r2SCAN+rVV10 run on ferroelectric orthorhombic ZrO2 finished: calculated direct band gap = 4.51 eV; vs experiment: ZrO2 (monoclinic, P21/c): smallest direct gap = 5.3 eV (electron energy loss spectroscopy)